Computed values

AsK2Mg2P [P4mm, tetragonal], SL with (m, n) = (1, 1) / LDA / theoretical bandgap energy 1.53 eV
Na2P2Si [Ibam, orthorhombic] / HSE06 / theoretical bandgap energy 1.59 eV
CaCuGe [P63/mmc, hexagonal] / HISS (remark: doubtful: it relaxed to a cell whose proportions differ from the given one's by over 8%) / theoretical bandgap energy 0.00 eV
Al4As3BP2 [R3m, rhombohedral] / HSE12 / theoretical bandgap energy 1.57 eV
BeGeN2 [I-42d, tetragonal] / HSE06 / theoretical bandgap energy 4.47 eV; vs observed: BeGeN2 (Pmc21): band gap 4.9 eV (powder, diffuse reflectance)
Ni5Zr [Cmmm, orthorhombic], fixed TiNi5 cell / HSE06 / theoretical bandgap energy 0.00 eV; vs observed: unstrained Ni5Zr (AuBe5 type, F-43m): band gap 0 eV (a metal, no gap)
CuMgO2 [Cmme, orthorhombic] / HSE12s / theoretical bandgap energy 0.00 eV
AlCo2Fe [Fm-3m, cubic], -3% (001) biaxial strain / HSE06 / theoretical bandgap energy 0.00 eV
MgS3Si [R-3, rhombohedral] / WC / theoretical bandgap energy 1.53 eV
silver (Ag), uniaxial strain ε = -2% along [110] / HSE12s / theoretical bandgap energy 0.00 eV; vs observed: unstrained Ag (Fm-3m): band gap 0 eV (a metal, no gap)
IrVZr [Imma, orthorhombic] / HSE06 / theoretical bandgap energy 0.00 eV
AlInLa6Zn4 [I4/mmm, tetragonal] / HISS / theoretical bandgap energy 0.00 eV
Cd2Sc [P6/mmm, hexagonal] / PBEsol / theoretical bandgap energy 0.00 eV
Bi4GeTe7 [P-3m1, trigonal], uniaxially strained by -2.4% along [11-20], zero transverse strain / rVV10 / theoretical bandgap energy 0.36 eV; vs observed: unstrained Bi4GeTe7 (layered, alternating Bi2Te3 quintuple and GeBi2Te4 septuple layers, PbBi4Te7 type, P-3m1): band gap 0.17 eV (single crystal, 23 K, ARPES)
CsS3V [C2221, orthorhombic] / M06-SX / theoretical bandgap energy 0.52 eV
AgCaPSr [F-43m, cubic] / evGW0@r²SCAN / theoretical bandgap energy 0.27 eV
Ba3S4Sn [Pmm2, orthorhombic], under 2 GPa pressure / HSE06 / theoretical bandgap energy 1.23 eV
CuLa2 [I4/mcm, tetragonal] / HSEsol / theoretical bandgap energy 0.00 eV
CSi9 [R3m, rhombohedral] / rev-vdW-DF2 / theoretical bandgap energy 0.00 eV
AgAsGa2Te2 [I-4m2, tetragonal] / sX-LDA / theoretical bandgap energy 0.44 eV
hcp titanium / MS-B86bl / theoretical bandgap energy 0.00 eV; vs observed: band gap 0 eV (a metal, no gap)
BaMg7O8 [P-6m2, hexagonal] / PBEsol+D3 / theoretical bandgap energy 1.67 eV
Ag8HfSc [P4/m, tetragonal] / optB88-vdW / theoretical bandgap energy 0.00 eV
As3Cd2PSn2 [C2, monoclinic] / HSE06 / theoretical bandgap energy 0.51 eV